First-principles data

Calculations on Hf substituting for Ti in TiNb2Mo5 (I4/mmm) (1 in 4) with BEEF-vdW yield a density of states within about 0.4 eV of the Fermi energy of 0.795 states/eV per atom. With DFT-PBEsol, we obtain for cadmium substituting for indium (Cd_{In}) (11-fold site) in Sc3Ni2In4 (P-6, no. 174) (sublattice concentration 1/12) a density of states within about 0.4 eV of the Fermi energy of 0.453 states/eV per atom. With DFT-PBEsol, we obtain for aluminum substituting for germanium (Al_{Ge}) in Sc4GeS2 (P2_1/m, no. 11) (sublattice concentration 1/4) a density of states within about 0.4 eV of the Fermi energy of 0.647 states/eV per atom. With MS-PBEl, we obtain for Ba3ScIr2O9 (P-3m1) a density of states within about 0.4 eV of the Fermi energy of 0.358 states/eV per atom, a degree of spin polarisation around EF of -53.07 % and a largest local magnetic moment (spin contribution) of 0.872 μB. With DFT-PBEsol, we obtain for L21 MnCo2Sn a density of states within about 0.4 eV of the Fermi energy of 0.441 states/eV per atom, a degree of spin polarisation around EF of 48.82 % and a largest local magnetic moment (spin contribution) of 3.146 μB. In the lab, it shows an ordered moment of 3.6 μB (L2_1, for Mn). With DFT-PBEsol, we obtain for W3Mo3Cr2N8 (P3m1, no. 156) a density of states within about 0.4 eV of the Fermi energy of 0.507 states/eV per atom, a Voigt–Reuss–Hill shear modulus of 235.1 GPa, a Hill Young's modulus EH of 585.4 GPa, an elastic constant C11 of 670.8 GPa, an elastic constant C12 of 220.2 GPa and an elastic constant C13 of 217.0 GPa. Calculations on a neutral aluminum-on-gallium antisite (Al_{Ga}) (4-fold site) in Ca2InGa3Al4 (P-4m2, no. 115) (40 atoms/cell) with HSEsol yield a density of states within about 0.4 eV of the Fermi energy of 0.234 states/eV per atom. Calculations on TaNb3Cr8 (P-4m2, no. 115) with DFT-PBEsol yield a density of states within about 0.4 eV of the Fermi energy of 1.110 states/eV per atom and a TaCr2–NbCr2 mixing energy (Fd-3m endmembers as reference) of -0.305 meV atom⁻¹. With hybrid DFT (HSE06), we obtain for phosphorus substituting for carbon (P_{C}) (site 2 of 2) in HfTi7C2N2 (Pmm2, no. 25) (sublattice concentration 1/8) a density of states within about 0.4 eV of the Fermi energy of 0.390 states/eV per atom. Calculations on D03 Mn3Si with optB86b-vdW (remark: doubtful) yield a density of states within about 0.4 eV of the Fermi energy of 0.986 states/eV per atom, a degree of spin polarisation around EF of 63.34 % and a largest local magnetic moment (spin contribution) of 2.167 μB. Experimentally, Mn3Si (Fm-3m) has an ordered moment of 0.19 μB (single crystal, for Mn, single-crystal neutron diffraction). Calculations on a neutral N interstitial in YbIr2 (Fd-3m) (24-atom cell) with LAK yield a density of states within about 0.4 eV of the Fermi energy of 0.673 states/eV per atom. With hybrid DFT (HSE06), we obtain for a neutral platinum vacancy defect (Vac_{Pt}) (14-fold site) in Pt3NiAl4 (P4/mmm, no. 123) (32 atoms/cell) a density of states within about 0.4 eV of the Fermi energy of 0.276 states/eV per atom. Calculations on Y substituting for Sn in α-Sn (Fd-3m) (1 in 32) with SOGGA (remark: doubtful) yield a density of states within about 0.4 eV of the Fermi energy of 0.222 states/eV per atom. With DFT (r2SCAN), we obtain for copper substituting for nickel (Cu_{Ni}) in Ni2HfGe2 (I4/mmm, no. 139) (25% Cu doping) a density of states within about 0.4 eV of the Fermi energy of 0.453 states/eV per atom. Calculations on zinc substituting for palladium (Zn_{Pd}) (13-fold site) in Pd3Au2Al (Cmmm, no. 65) (8.33% Zn doping) with vdW-DF3-opt1 yield a density of states within about 0.4 eV of the Fermi energy of 0.297 states/eV per atom. With optB86b-vdW, we obtain for Sc substituting for Ta (next to 7 Mo and 1 W) in Ta6WMo5 (Immm) (16.7% Sc) a density of states within about 0.4 eV of the Fermi energy of 0.996 states/eV per atom.